In the lab, Ga2O3 (C2/m) shows a volume of 10.44 Å³/atom (273 K, diffraction). According to PET-OMat-S (machine-learned potential), Ga2O3 (Pbcn) has a volume of 9.8 Å³ per atom. According to PET-OMAD-S (machine-learned potential), TeMoO$_{6}$ (P6/mmm, hexagonal) (remark: without LO-TO splitting) has a top optical phonon of 921 cm⁻¹. Experiment gives unstrained YbC6 (P63/mmc) a = 4.32, c = 9.147 Å (first-stage graphite intercalation compound, X-ray diffraction). According to DFT-PBEsol, YbC$_{6}$ (P6$_{3}$/mmc, hexagonal) (under biaxial strain of -2.25% in the (0001) plane) has a lattice constant a of 4.227 Å and a mean distance to the nearest neighbour of 1.584 Å. At the DFT-PBE level, wurtzite BeTe (P63mc) (-0.75% biaxial strain in the (0001) plane) shows a volume of 22.4 Å³ per atom. According to DFT-PBE, Na2ZrMoO6 (R3) (remark: doubtful) has a hole mass (harmonic mean over directions) of 3.465 m_e. Experiment gives WMoS2Se2 (alloy, P63/mmc) an optical gap of 1.74 eV (nanostructure, UV-Vis absorbance). According to GFN1-xTB (tight binding), WMoS$_{2}$Se$_{2}$ (P$\bar{6}$m2, hexagonal) has a calculated smallest direct gap of 1.420 eV. At the DFT-r2SCAN level, Cu$_{2}$ZnGeTe$_{4}$ (I$\bar{4}$2m, tetragonal) (under biaxial strain of -1% in the (100) plane) shows an energy relative to the unstrained cell of 1.310 meV/atom and a mean in-plane stress, positive in tension of -0.749 GPa. In experiments on BaSnO3 (Pm-3m), the bulk modulus is 145.87 GPa (ceramic, 298 K, 95% dense, derived from measured E and G). According to AM05, cubic BaSnO3 (Pm-3m) has a bulk modulus of 131 GPa. According to DFT-r2SCAN, cubic perovskite potassium tin iodide (Pm$\bar{3}$m, cubic) (P = 4 GPa) (remark: doubtful: the k-mesh, or the interpolation on it, may be too coarse) has a lowest optical phonon at the zone centre (negative if imaginary) of -27.16 cm⁻¹. As measured, unstrained H4FeO2Cl2 (C2/m) has a volume of 12.57 Å³/atom (diffraction). At the DFT-PBEsol level, H$_{4}$FeO$_{2}$Cl$_{2}$ (C2/m, monoclinic) (under biaxial strain of +1.5% in the (010) plane) shows a volume of 12.1 Å³ per atom. According to LAK, L10 PtMn (remark: doubtful: it includes the strain energy of another functional's geometry) has an energy of formation of -0.66 eV per atom. According to r2SCAN+D3(BJ), WHfS$_{3}$Te (P3m1, trigonal) (P = 0.5 GPa) has a density of states within about 0.2 eV of the Fermi level of 0.396 states/eV per atom. According to PET-OMAD-S+D3(BJ) (machine-learned potential), wurtzite GaSb (P63mc) (-1% biaxial strain in the (0001) plane) has a lowest optical phonon at the zone centre (negative if imaginary) of 35.81 cm⁻¹. At the PBE+D3(BJ) level, MgZn$_{3}$O$_{4}$ (Cm, monoclinic) shows a hole mass (harmonic mean over directions) of 0.666 m_e. At the DFT-PBE level, HfN (P63/mmc) (remark: doubtful: the k-mesh, or the interpolation on it, may be too coarse) shows a density of states within about 0.2 eV of the Fermi level of 0.264 states/eV per atom and a mean Fermi velocity of 6.523 10⁵ m/s. According to DFT-PBEsol, Ba2TiSnO6 (P4/mmm) (remark: doubtful) has a mean electron mass of 0.66 electron masses. At the PBE+D3(BJ) level, HfTiBr$_{5}$Cl$_{3}$ (P1, triclinic) (under biaxial strain of +1.5% in the (001) plane) shows a volume of 29.7 Å³ per atom. According to optB88-vdW, SiSn (P6$_{3}$mc, hexagonal) (under biaxial strain of +0.5% in the (0001) plane) has a lowest optical phonon at the zone centre (negative if imaginary) of 37.91 cm⁻¹. At the PBE+D3(BJ) level, VSnSe$_{2}$S$_{2}$ (P3m1, trigonal) (uniaxial [1$\bar{1}$00] strain of -4.5%) shows a density of states within about 0.2 eV of the Fermi level of 0.304 states/eV per atom, a spin polarisation near the Fermi level of 70.35 %, a largest spin moment on one atom of 1.170 μB, an energy relative to the unstrained cell of 13.16 meV/atom and a uniaxial stress, positive in tension of -4.416 GPa. According to DFT-PBEsol, BaZrO2Se (P4/mmm) (at 5 GPa) has a lowest optical phonon at the zone centre (negative if imaginary) of -127.6 cm⁻¹. According to DFT-r2SCAN, Lu4AsPSe3 (P-6m2) has a density of 7.430 g/cm³, a mean distance to the nearest neighbour of 2.764 Å, a lattice constant a of 8.416 Å, a lattice constant c of 3.799 Å and a mean distance from the Lu site to its 6 nearest neighbours of 2.887 Å. According to DFT-PBEsol, MnCoGe (P6$_{3}$/mmc, hexagonal) (under biaxial strain of -1% in the (0001) plane) has a strain normal to the (0001) plane of 0.511 %. At the DFT (LDA) level, Pb$_{5}$Ge$_{7}$ (P3, trigonal) shows a lowest optical phonon at the zone centre (negative if imaginary) of 27.48 cm⁻¹. According to DFT-PBE, platinum digermanide (Pnnm, orthorhombic) (remark: without LO-TO splitting) has a top optical phonon of 238 cm⁻¹.